## MgAl₃ (Cmmm), biaxially strained by -3% in the (001) plane
DFT-PBEsol results
mean atomic volume: 16.9 Å3/atom

## Li₂ZrWO₆ (R3)
MACE-MPA-0 (machine-learned potential) results
mean atomic volume: 11.3 Å3/atom

## CoRuTa₄ (P4/mmm)
DFT-PBEsol results
mean atomic volume: 17.9 Å3/atom

## SrNi₂As₂ (I4/mmm), at p = 1.5 GPa
MACE-MPA-0 (machine-learned potential) results
mean atomic volume: 17.5 Å3/atom

## MnCoPt₂O₆ (Cmmm)
PBE+U results
mean atomic volume: 11.6 Å3/atom

## Co₆Pd (C2/m)
PET-OMat-S (machine-learned potential) results
mean atomic volume: 11.6 Å3/atom

## PtTe₂ (P3̄m1)
r2SCAN+rVV10 results
mean atomic volume: 25.0 Å3/atom
lab value: volume 24.43 Å³/atom (diffraction)

## Cs₂TaNbO₆ (P4/mmm)
WC results
mean atomic volume: 13.8 Å3/atom